Calculated properties

Nb2TcAl (space group Fm-3m, #225)
functional: DFT (PBEsol)
net spin moment: 0.0 μB per atom

MgZn2P2 (space group Pmn2_1, #31)
functional: r2SCAN meta-GGA
volume per atom: 20 Å3/atom

rubidium indium molybdate (space group P-3, #147)
functional: HSE06 hybrid DFT
computed minimum direct band gap: 5.71 eV

LiMg4GaP4 (space group C2/m)
functional: LAK
volume per atom: 19 Å3/atom

InGaSi2Te6 (space group R3, #146)
functional: r2SCAN+rVV10, averaged at 300 K
avg. m_h*: 0.56 m_e

PdSi3P4 (space group P-43m)
functional: r2SCAN+rVV10
computed minimum direct band gap: 0.76 eV

AlPN2 (space group Pmn2_1, #31)
functional: r2SCAN meta-GGA
E_form: -0.8 eV atom⁻¹

stannous iodide (space group P-3m1, #164)
functional: optB86b-vdW
net spin moment: 0.0 μB per atom

Hf5NiSb3 (space group P63/mcm)
functional: PBEsol, quasi-harmonic to first order
α_L (directional mean, 300 K, PBEsol): 10.0 10⁻⁶/K
average α_L (PBEsol, 300–1000 K): 10.4 10⁻⁶/K
GGA-PBEsol mean Grüneisen coefficient at 300 K: 1.90
α_V B_T (300 K, PBEsol): 3.96 MPa/K

Lu2MoO6 (space group C2/c, #15)
functional: r2SCAN, of the electrons alone, at long wavelengths
refr. index: 2.144
birefringence δ: 0.088

trihafnium tetranitride (space group C2/m, #12)
functional: the learned potential PET-MAD, at its own relaxed structure and not DFT's
volume V after geometry optimisation with a machine-learned force field: 13.03 Å3/atom
ML-potential energy of formation for structures optimised with the same potential: -1.893 eV atom⁻¹
machine-learned force field energy above the hull of competing phases at MLFF-optimised geometries: -85 meV per atom
lab value: Hf3N4 (I-43d): volume = 10.75 Å³/atom (diffraction)

rhombohedral germanium(II) selenide
functional: HSE06 hybrid DFT
computed E_g: 0.6 eV
lab value: GeSe (Pnma): band gap = 1.2 eV (optical)

NbOBrF (space group Imm2, #44)
functional: HSE06 hybrid DFT
computed minimum direct band gap: 1.93 eV

Cs3CdIn8 (space group I-4m2)
functional: r2SCAN+rVV10
max. eigenvalue of the ω_p tensor: 2.57 eV
plasma frequency anisotropy (ω_p,max − ω_p,min): 1.75 eV

PdBi (space group P6_3/mmc, #194)
functional: r2SCAN, from the optical spectrum
intraband plasma energy ħω_p: 7.04 eV

LaZn2 (space group Imma, #74)
functional: anisotropic Eliashberg theory in PBEsol
critical temperature within the anisotropic Migdal–Eliashberg formalism: 4.0 K

WAl4 (space group Cm, #8)
functional: r2SCAN meta-GGA
volume per atom: 16 Å3/atom

KV3Sb5 (space group P6/mmm)
functional: r2SCAN+rVV10
maximum local moment m_max: 1.18 μB
spin polarization ratio at the Fermi energy (absolute value): 32 %

Ra2CuZn (space group R3m, #160)
functional: isotropic Eliashberg theory in PBEsol
isotropic Eliashberg T_c: 0.0 K

B2 potassium fluoride
functional: r2SCAN meta-GGA
density: 3.00 g/cm^3
ΔE vs. competing phases: 57 meV per atom
atomisation energy per atom: 3.74 eV atom⁻¹
lab value: KF (Fm-3m): cohesive energy = 175.8 kcal/mol, or 3.812 eV per atom; KF (NaCl type, Fm-3m): density = 2.48 g/cm³ (293 K)

HfWSi (space group Pnma, #62)
functional: r2SCAN, from the optical spectrum
intraband plasma energy ħω_p: 3.32 eV

SrCuAl2Si (space group I4mm, #107)
functional: r2SCAN meta-GGA
density: 4.07 g/cm^3
ΔE vs. competing phases: -5 meV per atom
atomisation energy per atom: 3.91 eV atom⁻¹
density of states at the Fermi level: 0.24 per eV per atom

CsNaLi3Cl5 (space group Pmc2_1, #26)
functional: r2SCAN meta-GGA
remark: without LO-TO splitting
highest-frequency Γ mode without LO–TO splitting: 445 cm⁻¹

CaMgCd (space group P4/nmm, #129)
functional: r2SCAN meta-GGA
spectral width of the hyperbolic region: 0.00 eV
chroma: 12
L* colour parameter: 90
a*: -2
CIE b*: 12
minimum ħω_p over polarizations: 3.87 eV

CaBe(CO3)2 (space group C2, #5)
functional: HSE06 hybrid DFT
computed minimum direct band gap: 7.60 eV

TiIrBi (space group F-43m, #216)
functional: r2SCAN+D4
minimum VB1–VB2 splitting over states near the VBM: 0.00 eV
m_h* along the lightest direction: 0.89 m_e
largest principal effective mass of holes: 0.89 m_e
energy separation to the next band at the valence band maximum: 0.00 eV

strontium chlorapatite (Sr5(PO4)3Cl)
functional: r2SCAN+rVV10
static k value: 9

Ca3SbH(BH4)2 (space group P2_1, #4)
functional: a learned potential, harmonic, on a structure that the potential relaxed and DFT didn't
minimum optical mode frequency at Γ from a machine-learning force field (MLFF, imaginary modes negative): 55 cm⁻¹
ML-potential frequency of the top Gamma-point phonon excluding the LO shift: 2568 cm⁻¹
MLIP-predicted frequency of the softest cell-doubling mode (negative for an unstable mode): 40 cm⁻¹
most negative phonon frequency (MLIP, 0 if no imaginary modes): 0 cm⁻¹
maximum phonon frequency (machine-learning potential): 2570 cm⁻¹
first moment of the normalised phonon DOS from a machine-learned potential: 884 cm⁻¹

K3AgBr4 (space group Pm-3m, #221)
functional: r2SCAN+rVV10
lowest optical phonon frequency: -59 cm⁻¹
wavenumber of the highest vibrational mode at the Brillouin zone center with TO–LO splitting: 184 cm⁻¹

TaRuAs (space group F-43m, #216)
functional: r2SCAN meta-GGA
electronic dielectric constant: 17.97
lowest optical phonon frequency: 179 cm⁻¹
wavenumber of the highest vibrational mode at the Brillouin zone center with TO–LO splitting: 305 cm⁻¹
maximum principal refractive index n_max: 4.24
⟨Z*⟩(Ru): -6.91 e

CuI (space group P4/nmm)
functional: r2SCAN+D4
energy per unit area required to peel a layer from the bulk: 14.1 meV/Å^2

LaRhSbO (space group P4/nmm, #129)
functional: r2SCAN meta-GGA
E_form: -2.0 eV atom⁻¹